First-principles data

SrNbF7 (P21/m) was studied in r2SCAN+D3(BJ)-ATM, where its hole mass (harmonic mean over directions) equals 4.063 m_e and its highest zone-centre vibration of the computed cell equals 648.6 cm⁻¹.
Within rVV10, WVS3Te (P3m1) is found to have a volume of 20.0 Å³/atom.
GaAl3N3Bi (P3m1) was studied in LDA (remark: without LO-TO splitting), where its top optical phonon equals 761 cm-1.
Within HSE, In4PAsSb2 (Pmm2) (at 6 GPa) is found to have a calculated band gap of 0.81 eV.
When unstrained BaSe3 (P-421m) is measured, the volume is 28.15 Å³/atom (diffraction). BaSe3 (P-421m) (+2.4% [100] uniaxial strain) was studied in GGA-PBEsol, where its volume equals 27.1 Å³/atom.
NbOClBr2 (C2) was studied in rVV10 (remark: doubtful), where its hole mass (harmonic mean over directions) equals 2.031 m_e.
Ag2HgSiTe4 (I-42m) was studied in PBE0, where its calculated band gap equals 1.22 eV.
Within vdW-DF-cx, ZnCu4S4Te (I-4) (remark: doubtful: it includes the strain energy of another functional's geometry) is found to have an energy of formation of -0.29 eV/atom.